How well do first-principles methods describe ErCu(TeO3)2Cl (P21/c)?

Volume. Calculations give 16.27 Å³/atom with DFT-r2SCAN and 16.33 Å³/atom with r²SCAN+U. In the lab it is 16.42 Å³/atom (293 K, diffraction).